Calculated properties

crystal & symmetry & system & functional & remark & result & experimental value \\
\hline
orthorhombic ordered Ge0.5Si0.5O2 & Cmmm & neutral Si vacancy defect, pure-element reservoirs, 24-atom supercell & PBEsol & - & ΔEf 14.34 eV & - \\
orthorhombic ZrGeO4 & Cmmm & - & PBEsol & - & B0 218 GPa & ZrGeO4 (I41/a): bulk modulus 238 GPa (high-pressure angle-dispersive powder X-ray diffraction) \\
trigonal Ga2CO & P3m1 & (11-20) face, 10.0 Å slab & PBE & - & surface energy per unit area 1.02 J/m^2 & - \\
trigonal ordered WS0.5Se1.5 & P3m1 & Sb-on-W substitution (next to 3 S and 3 Se), substitution level 1/8 & PET-OMat-S (machine-learned potential) & doubtful: it includes the strain energy of another functional's geometry & energy of substitution 4.50 eV & - \\
rhombohedral Co4Sb3AsS4 & R3 & - & PBEsol & - & ΔEf -0.48 eV/atom & - \\
Cd2HgSeTe2 & Imm2 & (010) surface, 6.9 Å film & PBE & - & E_vac − E_CBM 4.16 eV & - \\
trigonal Ge2Sc2Te5 & P-3m1 & Sn-on-Sc substitution, substitution level 1/8 & WC & - & calculated maximum gap around the Fermi energy 0.790 eV; calculated gap between the highest occupied and lowest unoccupied levels 0.000 eV & - \\
trigonal HfNbCN & P3m1 & - & PBEsol & - & a-axis lattice constant 3.100 Å; length of lattice vector c 5.387 Å & - \\
Na5ReO6 & C2/m & - & PBE & - & calculated band-gap energy 2.38 eV & - \\
hexagonal ordered Ta0.5Nb0.5STe & P-6m2 & neutral Te vacancy defect, pure-element reservoirs, 24-atom supercell & PBE+D3(BJ) & - & ΔEf 1.70 eV & - \\
Ir4ZnAlB4 & C2/m & (110) surface, 5.7 Å film & PET-OMat-S (machine-learned potential) & - & surface energy per unit area 1.79 J/m^2 & - \\
orthorhombic LiGeNbO5 & Pnma & - & PBE & - & average volume per atom 12.6 Å^3/atom & volume 12.18 Å³/atom (diffraction) \\
monoclinic Bi3SbSe3Te3 & Pm & free-standing 2D crystal, 1L & PBE+D3(BJ) & - & cleaving energy 0.41 J/m^2 & - \\
rhombohedral SnSi3CGe3 & R3m & neutral Ge vacancy defect, pure-element reservoirs, 32-atom supercell & SCAN & doubtful: it includes the strain energy of another functional's geometry & ΔEf 1.52 eV & - \\
hexagonal CdS & - & neutral Cd self-interstitial, S-rich case, periodic cell with 36 atoms & PBE+D3(BJ) & doubtful: it includes the strain energy of another functional's geometry & ΔEf 3.78 eV & - \\
GaAl2As3 & I-4m2 & (100) surface, 4.0 Å film & PBE & - & valence band maximum below the vacuum level 5.47 eV & - \\
MgZn4O5 & R3m & neutral Zn vacancy (site 4 of 4), 30-atom cell, from the pure elements & MACE-MPA-0+D3(BJ) (machine-learned potential) & - & ΔEf 5.12 eV & - \\
Si2CGe & P3m1 & (11-20) surface, 5.2 Å film & PBE & - & electron work function 4.70 eV & - \\
cubic Laves phase ZrW2 & - & - & PBEsol & - & mean density of states in a window of roughly ±0.4 eV centred on EF 0.490 states/eV per atom & - \\
trigonal ordered Sc0.5In0.25Al0.25N & P3m1 & - & HSEsol & - & calculated band-gap energy 2.65 eV & - \\
M'-YTaO4 & - & N-on-O substitution (4-fold site), substitution level 1/16 & HSE06@PBE & - & calculated maximum gap around the Fermi energy 2.838 eV; calculated gap between the highest occupied and lowest unoccupied levels 2.248 eV; total magnetization of the cell 1 Bohr magnetons; largest atomic spin magnetic moment 0.223 Bohr magnetons & YTaO4 (P2/c): optical gap 5.1 eV (at an unstated temperature, from absorption and luminescence, on a powder) \\
monoclinic ordered Ga0.375Al0.625Sb0.25As0.75 & Cm & - & PET-OMat-S+D3(BJ) (machine-learned potential) & - & B0 65 GPa & - \\
rutile-type SiO2 & - & (100) face, 6.3 Å slab & HSE06@PBE & - & E_vac − E_CBM 3.48 eV & SiO2 (phase not stated): electron affinity 0.9 eV \\
SnSe2 & - & neutral Se vacancy defect in a sheet, Sn-rich case, periodic cell with 36 atoms & SevenNet-l3i5 (machine-learned potential) & - & ΔEf -0.36 eV & - \\
orthorhombic LiBiSeTe & Pmn21 & (100) face, 6.7 Å slab & HSE06@PBE & - & calculated band-gap energy 1.07 eV & - \\
tetragonal PtAl4 & I4/m & (110) face, 4.4 Å slab & PBEsol & - & electron work function 4.51 eV & - \\
ordered Ta0.8Nb0.2C & - & (100)-oriented film, film thickness ~9 Å, {211}-oriented with respect to the parent cubic axes & PBE & - & a-axis lattice constant 3.164 Å; b-axis lattice constant 7.758 Å; average nearest-neighbour interatomic distance 2.112 Å; height difference Δz between the highest and lowest atoms 7.903 Å & - \\
Al13Os4 & P-1 & Cd substituting for Al (site 7 of 7), 1 in 26 & r²SCAN+rVV10 & - & mean density of states in a window of roughly ±0.4 eV centred on EF 0.274 states/eV per atom & - \\
CaMgS2 & R-3m & (10-10) surface, 5.6 Å film & HSEsol & - & valence band maximum below the vacuum level 5.30 eV & - \\
TaMo3Se8 & - & Bi-on-Mo substitution (site 2 of 3) in a sheet, substitution level 1/9 & r2SCAN & - & a-axis lattice constant 3.431 Å; b-axis lattice constant 11.82 Å; height difference Δz between the highest and lowest atoms 3.429 Å; average bond length at the dopant site (6 nearest neighbors) 2.804 Å; change in the in-plane area per atom 3.238 % & - \\
cubic BN & F-43m & - & PET-MAD-S 1.6 (machine-learned potential) & - & average volume per atom 5.9 Å^3/atom & volume 5.91 Å³/atom (diffraction) \\
monoclinic Sr3Ca4 & Cm & - & PBEsol & - & average volume per atom 45.2 Å^3/atom & - \\